crystal & space group & case & experiment & functional & volume [A^3/atom] \\
\hline
rutile SnO$_{2}$ & P4$_{2}$/mnm, No. 136 & under uniaxial strain of +1.2% in the [001] direction & unstrained SnO2 (P42/mnm): volume 11.92 Å³/atom (diffraction) & LDA & 12.0 \\